Simulation summary

When the (110) surface of MgVRu2 (space group P4/mmm) (6.3 Å film) is calculated with DFT-PBEsol, the computed band gap Eg is 0.00 eV.
We ran DFT (LDA) on the (010) surface of Pb2HgS3 (space group C2/m) (14.8 Å film) and found that its computed band gap Eg is 0.61 eV.
We ran rev-vdW-DF2 on a two-dimensional structure of WSSe (space group Pnnm) (1L) and found that its computed band gap Eg is 1.75 eV. When WSSe (P3m1) is measured, the optical gap is 1.89 eV (film, 1 layer, 4 K, reflectance contrast and photoluminescence).
When the (100) Cu2Ag5 surface (space group C2/m) (4.7 Å thin film) is calculated with N12, the computed band gap Eg is 0.00 eV.